Simulation summary

Compound; Space group; System; expt.; Method; Remark; Result
alpha-zinc pyrovanadate; C2/c; -1% [001] uniaxial strain; unstrained Zn2V2O7 (C2/c): static permittivity = 9.67 (polycrystal, microwave dielectric measurement); DFT (PBEsol); -; εs 9.8
Cu3AgIr; Cm; -; -; DFT (r2SCAN); -; volume per atom 13.3 Å³/atom
ordered PdAl0.75Ga0.25; Im-3m; -; -; DFT (r2SCAN); -; "density of states within about 0.4 eV of the Fermi energy 0.292 states/eV per atom; maximum zone-centre phonon frequency ω_max of the modelled cell 277.3 1/cm; PdAl–PdGa mixing energy (Pm-3m endmembers as reference) 3.112 meV/atom"
ScRhIr2; P4/mmm; -; -; DFT-LDA; -; E_form -0.63 eV per atom
Sn3Si7; I-4m2; at 1 GPa; -; DFT (r2SCAN); without LO-TO splitting; highest optical phonon frequency at Γ 473 1/cm
RbAgNa2SeS; Imm2; on the lattice of RbKNa2SeS; -; hybrid DFT (HSE06); -; calculated electronic band gap 1.46 eV
TaRu3Ge2; P4/mmm; +1.6% uniaxial strain along [001], other dimensions held; -; PET-OMat-S (machine-learned potential); without LO-TO splitting; highest optical phonon frequency at Γ 242 1/cm
Ni6SnAs; P4/mmm; -; -; PET-OMat-S (machine-learned potential); -; "Hill-averaged shear modulus GH 66.22 GPa; VRH Young's modulus 176.2 GPa; single-crystal elastic constant C11 238.4 GPa; single-crystal elastic constant C12 137.0 GPa; single-crystal elastic constant C13 141.5 GPa; single-crystal elastic constant C33 241.4 GPa"
ordered Sn0.5Ge0.5O2; Cmmm; -; -; PET-OMAD-S (machine-learned potential); without LO-TO splitting; highest optical phonon frequency at Γ 767 1/cm
AlZnRh2; Fm-3m; +2% [001] uniaxial strain; -; HISS; without LO-TO splitting; highest optical phonon frequency at Γ 304 1/cm
SnCuPd2; I4/mmm; under biaxial strain of -1.5% in the (010) plane; -; DFT (r2SCAN); -; volume per atom 15.3 Å³/atom
CdAgZr2; P4/mmm; -; -; hybrid DFT (HSE06); -; E_form -0.01 eV per atom
cubic perovskite strontium ferrate(IV); Pm-3m; +1.5% [001] uniaxial strain; unstrained SrFeO3 (Pm-3m): saturation moment per atom = 0.7 μB (in a saturating field, 4 K, pulsed-field magnetization along [111]); r²SCAN+rVV10; -; magnetization M 0.78 μB per atom
SnNi2Ag; P4/mmm; -; -; r²SCAN+rVV10; -; volume per atom 14.2 Å³/atom
In4N2PAs; Pm; -; -; PET-OMAD-S (machine-learned potential); -; lowest q = 0 optical phonon frequency ν_opt (minus sign if imaginary) 41.25 1/cm
ZrCoGe2Si2; R3m; -; -; SevenNet-l3i5 (machine-learned potential); -; lowest q = 0 optical phonon frequency ν_opt (minus sign if imaginary) 106.7 1/cm
ScYSi2O7; C2; -; -; PET-OMAD-S (machine-learned potential); -; "aggregate shear-wave velocity VS 4.018 km/s; Debye characteristic temperature from elastic data 583.0 K"
CoV3Hf2; R-3m; +2% [11-20] uniaxial strain; -; DFT (r2SCAN); -; "lattice parameter along the a axis 5.105 Å; c-axis lattice parameter 12.25 Å; calculated density 10.13 g/cm³; average nearest-neighbor distance 2.658 Å; minimum distance from V to its nearest neighbors 2.517 Å; distance from vanadium to the furthest atom in its first coordination sphere 2.599 Å"
scandium oxysulphide; P-3m1; -4.5% [0001] uniaxial strain; -; G0W0+BSE; -; n(589 nm) with excitonic effects 2.374
Mg2Zn2S3Se; Pm; +1.6% uniaxial strain along [010]; -; DFT (r2SCAN); -; "lowest q = 0 optical phonon frequency ν_opt (minus sign if imaginary) 67.86 1/cm; mean clamped-ion dielectric constant 4.703; orientationally averaged refractive index in the long-wavelength limit 2.168"
B4 magnesium selenide; -; under biaxial strain of +2.4% in the (11-20) plane; -; PET-OMat-S (machine-learned potential); -; "average lattice thermal conductivity at 300 K 18.47 W/m-K; κph(300 K) perpendicular to the c axis 17.77 W/m-K; lattice thermal conductivity κL along c at 300 K 19.87 W/m-K; mean κ_lat of the monoisotopic crystal at T = 300 K 19.83 W/m-K"
PdPtHfSc; F-43m; -; -; DFT (r2SCAN); -; "density of states within about 0.2 eV of the Fermi energy 0.751 states/eV per atom; ⟨vF⟩ 5.125 10⁵ m/s; Drude plasma energy ħω_p averaged over directions 5.708 eV; direction-averaged ρλ 8.527 10⁻¹⁶ Ω m²"
IrNi2InB; P4/mmm; -; -; HSEsol; -; volume per atom 12.2 Å³/atom
CsHF; C2/m; -; -; HSE06+BSE; -; "lowest direct exciton binding energy 1.329 eV; optical gap (lowest bright exciton) 6.001 eV; n(589 nm) with excitonic effects 1.567"
ordered Sn0.5Si0.5S2; I-4; -; -; DFT-LDA; -; calculated direct gap Eg,dir 2.238 eV
In2Cu3; C2/m; -; -; hybrid DFT (HSE06); -; density of states within about 0.2 eV of the Fermi energy 0.246 states/eV per atom
PtIr5; Cmmm; under biaxial strain of +1% in the (001) plane; -; r²SCAN+SOC; -; density of states within about 0.2 eV of the Fermi energy 0.982 states/eV per atom
CuCo2Pt6W3; Cmmm; -; -; DFT (PBEsol); -; volume per atom 14.1 Å³/atom
NiPtCa2Ge2; P-4m2; -; -; DFT (PBEsol); -; "bulk resistivity × MFP, basal plane 10.26 10⁻¹⁶ Ω m²; out-of-plane (c-axis) ρλ product 30.72 10⁻¹⁶ Ω m²; Poisson's ratio (Voigt–Reuss–Hill average) 0.307; longitudinal sound velocity vl (polycrystalline) 3.973 km/s; aggregate shear-wave velocity VS 2.096 km/s; Debye characteristic temperature from elastic data 258.5 K"
ZrCo2Ge2; I4/mmm; -; -; PBEsol+DMFT; -; "long-time d-shell moment in the paramagnet (maximum over sites) 0.190 Bohr magnetons; largest unscreened (instantaneous) d-shell local moment 1.392 Bohr magnetons; quasiparticle mass enhancement factor m*/mb 1.322"
Cd3SSe2; I-4m2; -; -; PBEsol+D3(BJ); -; volume per atom 26.0 Å³/atom
CaPd2As2P2; Immm; -; -; revTPSS; doubtful: it includes the strain energy of another functional's geometry; CaPd2P4–CaPd2As4 mixing energy (I4/mmm endmembers as reference) 30.11 meV/atom